Calculated properties

CsRb2AlF6 [P21/m] was studied in r²SCAN, where its formation enthalpy equals -3.4 eV/atom.
ScTi₂Os₃ [P4/mmm, tetragonal] was studied in r²SCAN, where its formation enthalpy equals -0.7 eV/atom.
Within r²SCAN, Sb₂O₃(TeO₃) [P2₁, monoclinic] is found to have a formation enthalpy of -1.3 eV/atom.
FrLi(N₃)₂ [I-42d, tetragonal] was studied in r2SCAN+rVV10, where its formation enthalpy equals -0.2 eV/atom.
Within r2SCAN+rVV10, niobium pentachloride [I4/m, tetragonal] is found to have a formation enthalpy of -1.5 eV/atom. In experiments on NbCl5 (monoclinic, C2/m), the formation enthalpy is -797.5 kJ/mol (298 K).
Within r2SCAN+rVV10, LaICl2 [P21/m] is found to have a formation enthalpy of -2.5 eV/atom.
Within r2SCAN+rVV10, TlPt₂S₃ [P6₃mc, hexagonal] is found to have a formation enthalpy of -0.5 eV/atom.
Within rev-vdW-DF2, Ti₃Sn₄Ge₂F₂₄ [P2₁/c, monoclinic] is found to have a formation enthalpy of -2.9 eV/atom.
Within r²SCAN, Sc₂GeB₂ [P-6m2, hexagonal] is found to have a formation enthalpy of -0.8 eV/atom.
Within r2SCAN+rVV10, CsCu₁₂Se₁₂ [Fmmm, orthorhombic] is found to have a formation enthalpy of -0.2 eV/atom.
CaSnS₂ [P4/nmm, tetragonal] was studied in r2SCAN+rVV10, where its formation enthalpy equals -1.4 eV/atom.
BiCdO2Br [Cmcm] was studied in HSE06, where its formation enthalpy equals -1.1 eV/atom.
Tc₂Al₂Si [P-3m1, trigonal] was studied in r²SCAN, where its formation enthalpy equals -0.2 eV/atom.
Within r2SCAN+rVV10, rubidium magnesium chloride [P6₃/mmc, hexagonal] is found to have a formation enthalpy of -2.3 eV/atom.
CsCl-type YIr was studied in r²SCAN, where its formation enthalpy equals -0.9 eV/atom. In experiments on it, the formation enthalpy is -132 kJ/mol (powder, direct synthesis calorimetry at 1473 K).
cesium hexafluorotantalate [Iba2, orthorhombic] (spin polarisation off) was studied in r²SCAN, where its formation enthalpy equals -3.5 eV/atom.
Within r2SCAN+rVV10, Ba₂MgCd₂As₄ [C2/m, monoclinic] is found to have a formation enthalpy of -0.8 eV/atom.
Lu₄ReTe₂ [R-3m, rhombohedral] was studied in r2SCAN+rVV10, where its formation enthalpy equals -0.4 eV/atom.
Within r²SCAN, Si₂O(PO₄)₂ [P-1, triclinic] is found to have a formation enthalpy of -2.6 eV/atom.
Within r²SCAN, Rb2TaO3(OH) [P1] is found to have a formation enthalpy of -2.3 eV/atom.
Al₈Zr₂N₉ [P3m1, trigonal] was studied in r²SCAN, where its formation enthalpy equals -1.6 eV/atom.
Sm₃Ga₅HfO₁₄ [P1, triclinic] was studied in r²SCAN, where its formation enthalpy equals -2.9 eV/atom.
K₂RhP₂ [Cmcm, orthorhombic] (spin polarisation off) was studied in r2SCAN+rVV10, where its formation enthalpy equals -0.4 eV/atom.
CaPrCo₂O₆ [R32, rhombohedral] was studied in r²SCAN, where its formation enthalpy equals -2.2 eV/atom.